Simulation summary

LiZn$_2$GaO$_4$ (I-42m, tetragonal), substitutional Ag impurity at the Zn site (Ag$_\text{Zn}$), 1 in 8 by HSE06 (remark: doubtful: the run may have ended in a false, metastable or unconverged electronic or spin state) => calculated largest energy gap near the Fermi level 2.035 eV, calculated occupied-unoccupied gap 0.000 eV
spinel CdIn2O4 (Fd-3m), Mg substituting for In, 6.25% Mg by HSE06 => calculated largest energy gap near the Fermi level 2.193 eV, calculated occupied-unoccupied gap 0.205 eV, cell spin magnetic moment 1 Bohr magnetons, highest spin moment of any atom 0.122 Bohr magnetons
CrAsO4 (Pnma), Mg substituting for Cr, 1 in 8 by HSE06 => calculated largest energy gap near the Fermi level 1.565 eV, calculated occupied-unoccupied gap 1.424 eV, cell spin magnetic moment 20 Bohr magnetons, highest spin moment of any atom 2.581 Bohr magnetons
PbCdOCl$_2$ (P2$_1$/c, monoclinic) by LDA => calculated largest energy gap near the Fermi level 3.159 eV, calculated occupied-unoccupied gap 3.159 eV
Ba$_2$Mg$_2$Sb$_3$ (P-1, triclinic) by PBEsol => calculated largest energy gap near the Fermi level 0.243 eV, calculated occupied-unoccupied gap 0.243 eV
Pb$_3$O$_4$ (lead(II,IV) oxide) (P4$_2$/mbc, tetragonal) by DD-r²SCANH => calculated largest energy gap near the Fermi level 2.656 eV, calculated occupied-unoccupied gap 2.656 eV; vs measured: band gap = 2.25 eV (red lead)
BaCa$_2$MgSe$_4$ (Cmcm, orthorhombic), substitutional Cl impurity at the Se site (Cl$_\text{Se}$) (next to 4 Ca), 1 in 16 by AM05 => calculated largest energy gap near the Fermi level 2.028 eV, calculated occupied-unoccupied gap 0.000 eV
HPbSeBr (C2/m, monoclinic), neutral Pb vacancy defect (Vac$_\text{Pb}$), 24-atom cell by HSE06 => calculated largest energy gap near the Fermi level 2.623 eV, calculated occupied-unoccupied gap 2.623 eV
CuAlBr4 (P-42c), Sn substituting for Al, 1 in 4 by HSE06 => calculated largest energy gap near the Fermi level 2.698 eV, calculated occupied-unoccupied gap 0.000 eV; vs measured: undoped CuAlBr4 (P-42c): optical gap = 4.39 eV (powder, diffuse reflectance onset)
RbSO₂H (C2/m, No. 12), neutral O monovacancy (site 2 of 3), simulation box of 40 atoms by HSE06 => calculated largest energy gap near the Fermi level 4.511 eV, calculated occupied-unoccupied gap 4.511 eV
KNaSr$_2$Br$_6$ (R3, rhombohedral), neutral Br vacancy defect (Vac$_\text{Br}$) (site 2 of 2), 30-atom cell by HSE06 => calculated largest energy gap near the Fermi level 4.031 eV, calculated occupied-unoccupied gap 0.615 eV, cell spin magnetic moment 1 Bohr magnetons, highest spin moment of any atom 0.054 Bohr magnetons
ScRhTe (F-43m) by HSEsol => calculated largest energy gap near the Fermi level 0.953 eV, calculated occupied-unoccupied gap 0.953 eV
tetragonal hafnia by r2SCAN => calculated largest energy gap near the Fermi level 5.293 eV, calculated occupied-unoccupied gap 5.293 eV; vs measured: HfO2 (phase not stated): band gap = 5.8 eV (approximate)
Rb$_2$Cu$_2$TiTe$_4$ (C222, orthorhombic) by r²SCAN+rVV10 => calculated largest energy gap near the Fermi level 1.125 eV, calculated occupied-unoccupied gap 1.125 eV
stannite-type Cu$_2$HgGeS$_4$, substitutional Si impurity at the Cu site (Si$_\text{Cu}$), 1 in 8 by HSE06 => calculated largest energy gap near the Fermi level 0.525 eV, calculated occupied-unoccupied gap 0.000 eV; vs measured: undoped Cu2HgGeS4 (high-temperature orthorhombic, Pmn21): band gap = 1.6 eV
layered lithium niobite, substitutional Ce impurity at the Nb site (Ce$_\text{Nb}$), 1 in 8 by DSH (remark: doubtful: the moment doesn't fit the electron count, so bands are partly filled on this k-mesh) => calculated largest energy gap near the Fermi level 1.459 eV, calculated occupied-unoccupied gap 0.000 eV, cell spin magnetic moment 0.778 Bohr magnetons, highest spin moment of any atom 0.165 Bohr magnetons
Ba$_3$La$_4$O$_9$ (R3, rhombohedral), substitutional S impurity at the O site (S$_\text{O}$) (site 3 of 3), 1 in 18 by HISS => calculated largest energy gap near the Fermi level 4.675 eV, calculated occupied-unoccupied gap 4.675 eV
rosiaite-type manganese antimonate, substitutional Bi impurity at the Sb site (Bi$_\text{Sb}$), 16.7% Bi by HSE06 => calculated largest energy gap near the Fermi level 2.010 eV, calculated occupied-unoccupied gap 2.010 eV, cell spin magnetic moment 15 Bohr magnetons, highest spin moment of any atom 4.533 Bohr magnetons; vs measured: MnSb2O6 (P321): band gap = 1.78 eV (nanostructure, photoacoustic spectroscopy)
PNF$_2$ (Cmc2$_1$, orthorhombic) by DD-RSH-CAM => calculated largest energy gap near the Fermi level 10.77 eV, calculated occupied-unoccupied gap 10.77 eV
SnHfSi$_2$O$_7$ (C2, monoclinic) by HSE06 => calculated largest energy gap near the Fermi level 4.135 eV, calculated occupied-unoccupied gap 4.135 eV
In$_3$Al$_2$P$_5$ (Cm, monoclinic), substitutional Sn impurity at the Al site (Sn$_\text{Al}$) (site 1 of 2), 1 in 6 by SCAN0 (remark: doubtful: the k-mesh, or the interpolation on it, may be too coarse) => calculated largest energy gap near the Fermi level 0.914 eV, cell spin magnetic moment 1 Bohr magnetons, highest spin moment of any atom 0.159 Bohr magnetons; vs measured: In3Al2P5 (alloy, P63mc): band gap = 2.23 eV (nanostructure, 300 K, photoluminescence)
In$_5$Al$_2$Sb$_7$ (P1, triclinic), neutral Sb-on-In antisite defect (Sb$_\text{In}$) (site 2 of 3), 42-atom cell by HSE06 (remark: doubtful) => calculated largest energy gap near the Fermi level 0.418 eV
AgNCO (Cmcm, orthorhombic), substitutional Cr impurity at the Ag site (Cr$_\text{Ag}$), 12.5% Cr by vdW-DF => calculated largest energy gap near the Fermi level 0.800 eV, calculated occupied-unoccupied gap 0.000 eV; vs measured: undoped AgNCO (Cmcm): optical gap = 4.0 eV (optical)
InClBr$_2$ (C2, monoclinic), neutral Br-on-Cl antisite defect (Br$_\text{Cl}$), 32-atom cell by r²SCAN+D3(BJ) => calculated largest energy gap near the Fermi level 3.241 eV, calculated occupied-unoccupied gap 3.241 eV